Computed values

crystal & space group & case & method & remark & volume [Å^3/atom] & measured \\
\hline
Pd$_5$GeP & P4/mmm & - & DFT-PBEsol & - & 14.6 & - \\
strontium gold silicide SrAuSi$_3$ & I4mm & - & DFT-PBEsol & - & 19.0 & - \\
Cd-Ru-Ni-Pb compound CdRuNiPb & F$\bar{4}$3m & - & DFT-r2SCAN & - & 16.5 & - \\
chromium silver telluride CrAgTe$_4$ & P2/m & - & PET-OMat-S (machine-learned potential) & not the ground state & 28.5 & - \\
magnesium tin oxide MgSnO$_3$ & P2$_1$/m & - & DFT-HSE06 & - & 13.0 & - \\
rocksalt BaO & - & - & PET-OMAD-S+D3(BJ) (machine-learned potential) & - & 20.3 & - \\
barium strontium sulfide Ba$_2$SrS$_3$ & Immm & - & DFT (LDA) & - & 29.4 & - \\
Sc-Ni-Pt compound Sc$_2$Ni$_3$Pt & R$\bar{3}$m & - & DFT-r2SCAN & - & 14.4 & - \\
HgCN$_2$ & P2$_1$/c & +3% (010) biaxial strain & rVV10 & - & 16.3 & unstrained HgCN2 (P21/c): volume 15.25 Å³/atom (diffraction) \\
Sc2Cu3Zn & P-3m1 & - & r2SCAN+SOC & - & 15.4 & - \\
AsSeCl & P3m1 & - & rVV10 & - & 24.6 & - \\
strontium titanium antimonide SrTiSb & I4/mmm & - & DFT-PBEsol & - & 26.7 & - \\
Rh2RuCuHf8 & I4/mmm, tetragonal & - & DFT-PBEsol & - & 18.1 & - \\
Ti-Au compound Ti$_2$Au & I4/mcm & - & DFT-r2SCAN & - & 17.6 & - \\
ZnHg$_3$S$_2$Se$_2$ & Cmm2 & - & DFT-r2SCAN & - & 25.9 & - \\
barium copper phosphide BaCuP & P6$_3$/mmc & - & DFT-r2SCAN & - & 23.3 & - \\
Y-Sc-Zn compound YScZn$_6$ & P4/mmm & - & MACE-MPA-0 (machine-learned potential) & - & 17.0 & - \\
ordered BeS$_{0.5}$Se$_{0.5}$ & P$\bar{4}$m2 & at 1.5 GPa & DFT-HSE06 & - & 15.4 & - \\
ZrSe & P4/nmm & - & PET-OMAD-S (machine-learned potential) & - & 19.7 & - \\
La-Cu-In compound LaCuIn$_3$ & I4mm & - & WC & - & 23.5 & - \\
tin oxide Sn$_2$O$_3$ & C2/m & +2% (001) biaxial strain & HSE06+D3(BJ) & - & 15.6 & - \\
copper niobium oxide CuNbO$_3$ & C2/m & +2% (001) biaxial strain & DFT-r2SCAN & - & 14.2 & unstrained CuNbO3 (C2/m): volume 13.54 Å³/atom (diffraction) \\
gallium aluminum nitride GaAl$_2$N$_3$ & I$\bar{4}$m2 & at 6 GPa & DFT-PBEsol & - & 10.5 & - \\
calcium lanthanum tantalum oxide Ca$_2$LaTaO$_6$ & R$\bar{3}$ & at 5 GPa & OFR2 & - & 13.8 & - \\
W$_4$La$_2$SiGe$_3$C$_2$ & I4mm & - & HISS & - & 16.5 & - \\
CdGeSe$_2$ & P4/mmm & - & SevenNet-0 (machine-learned potential) & - & 23.2 & - \\
Pb$_2$Ag$_2$BrCl$_5$ & Cm & - & HSEsol & - & 32.1 & - \\
Y$_2$MgSiO$_6$ & R$\bar{3}$ & - & SevenNet-l3i5+D3(BJ) (machine-learned potential) & - & 10.4 & - \\
Ba-In-Cu compound BaInCu$_2$ & R3m & - & DFT-HSE06 & - & 26.1 & - \\
ordered Ba$_{0.5}$Ca$_{0.5}$Si$_2$ & C222$_1$ & - & DFT-r2SCAN & - & 23.5 & - \\
barium copper silicide Ba$_2$CuSi & R3m & - & r2SCAN+SOC & - & 37.1 & - \\
Sn3PtS4Se4 & P3m1 & - & HSE06+D3(BJ) & - & 21.9 & - \\